Calculated properties

Task: estimate the GGA-PBEsol result for Ni2Fe2N (P4/mmm).
Answer: volume per atom 10.1 Å^3/atom

Task: estimate the GGA-PBEsol result for MnGaTe2I (P2/m) (remark: doubtful: it relaxed to a cell whose proportions differ from the given one's by over 8%).
Answer: volume per atom 28.9 Å^3/atom

Q: What does GGA-PBE give for TaSbS5 (I4mm)?
A: The volume per atom is 34.6 Å^3/atom.

Task: estimate the MACE-MPA-0 (machine-learned potential) result for rhombohedral Al4C3 (+2% strain applied along the [0001] axis).
Answer: volume per atom 11.8 Å^3/atom
In experiments on unstrained Al4C3 (R-3m), the volume is 11.42 Å³/atom (diffraction).

Q: What does MACE-MPA-0 (machine-learned potential) give for Cu2AsBr (R3m) (remark: doubtful: it relaxed to a cell whose proportions differ from the given one's by over 8%)?
A: The volume per atom is 22.0 Å^3/atom.

Task: estimate the PET-OMat-S (machine-learned potential) result for cubic PbTiO3 (external pressure of 12 GPa).
Answer: volume per atom 11.8 Å^3/atom
Experiment gives PbTiO3 (P4mm) at ambient pressure a volume of 12.66 Å³/atom (90 K, diffraction).

Task: estimate the GFN1-xTB (tight binding) result for Ge3Si7 (Imm2) (external pressure of 2 GPa).
Answer: volume per atom 22.1 Å^3/atom

Task: estimate the GGA-PBE result for Mo2CoNiP2 (P-62m) (+1% biaxial strain in the (0001) plane).
Answer: volume per atom 12.4 Å^3/atom